Calculated properties

Within HSE, a S substitutional on Se (site 2 of 4) in Li₂ZnSnSe₄ in Pc, no. 7 (1 in every 16 substituted) is found to have a calculated widest gap near the Fermi level of 2.649 eV and a calculated gap between filled and empty levels of 2.649 eV. Experimentally, undoped Li2ZnSnSe4 (monoclinic, Pc) has a band gap of 1.87 eV.

Cu substituting for Ni in MgNiO2 in Pmmm (1 in 8) was studied in HSE (remark: doubtful), where its calculated widest gap near the Fermi level equals 2.463 eV.

A Sb substitutional on Ti in beta-barium orthotitanate (1 in every 4 substituted) was studied in RS-DDH (remark: doubtful), where its calculated widest gap near the Fermi level equals 2.466 eV.

A Hg substitutional on Cd (site 2 of 2) in Cd₃ZnS₄ in P4̄m2, no. 115 (1 in every 12 substituted) was studied in HSE, where its calculated widest gap near the Fermi level equals 2.120 eV and its calculated gap between filled and empty levels equals 2.120 eV.

Within GGA-PBEsol, Ba₅Au₂O₈ in I4/mmm, no. 139 is found to have a calculated widest gap near the Fermi level of 1.306 eV and a calculated gap between filled and empty levels of 1.306 eV.

A neutral Ga vacancy (site 1 of 2) in Ga₄Al₃Sb₇ in R3, no. 146 (28-atom supercell) was studied in HSE, where its calculated widest gap near the Fermi level equals 0.870 eV and its calculated gap between filled and empty levels equals 0.000 eV.

A Si substitutional on Ge in Na₂BeGeSe₄ in I4̄, no. 82 (1 in every 4 substituted) was studied in GGA-PBEsol, where its calculated widest gap near the Fermi level equals 1.970 eV and its calculated gap between filled and empty levels equals 1.970 eV.

CdZnSSe in Pm, no. 6 was studied in DD-RSH-CAM, where its calculated widest gap near the Fermi level equals 2.272 eV and its calculated gap between filled and empty levels equals 2.272 eV. Experiment gives Cd0.5Zn0.5S0.5Se0.5 (wurtzite, P63mc) a band gap of 2.45 eV (film, 300 K, optical transmission).

CsKSiH6 in F-43m was studied in HSE, where its calculated widest gap near the Fermi level equals 3.216 eV and its calculated gap between filled and empty levels equals 3.216 eV.

Within GGA-PBEsol, a Sb substitutional on Te in Cd₃S₂Te in Fdd2, no. 43 (1 in every 4 substituted) is found to have a calculated widest gap near the Fermi level of 0.337 eV and a calculated gap between filled and empty levels of 0.000 eV.

Within DD-RSH-CAM, a neutral Ta vacancy in TaPO₅ in P4/nmm, no. 129 (28-atom supercell) (remark: doubtful: the k-mesh, or the interpolation on it, may be too coarse) is found to have a calculated widest gap near the Fermi level of 1.145 eV and a calculated gap between filled and empty levels of 0.914 eV.

Within AM05, Sb substituting for Se (site 3 of 3) in Pb8S5Se3 in Cm (11.1% Sb) is found to have a calculated widest gap near the Fermi level of 0.303 eV and a calculated gap between filled and empty levels of 0.000 eV.

Within HSE, neutral F in an interstitial position in MgCd₄ZnS₆ in Pm, no. 6 (24-atom supercell) is found to have a calculated widest gap near the Fermi level of 2.537 eV and a calculated gap between filled and empty levels of 0.000 eV.

Within HSE, Pd2P2O7 in C2/c is found to have a calculated widest gap near the Fermi level of 2.901 eV and a calculated gap between filled and empty levels of 2.901 eV.

Te substituting for As in AlIn3As4 in P-43m (1 in 16) was studied in SCAN, where its calculated widest gap near the Fermi level equals 0.413 eV and its calculated gap between filled and empty levels equals 0.000 eV.

A Sb substitutional on Ge in zinc germanate in R3̄, no. 148 (1 in every 6 substituted) was studied in HSE, where its calculated widest gap near the Fermi level equals 3.204 eV and its calculated gap between filled and empty levels equals 0.000 eV. In the lab, undoped Zn2GeO4 (R-3) shows a band gap of 4.9 eV (300 K).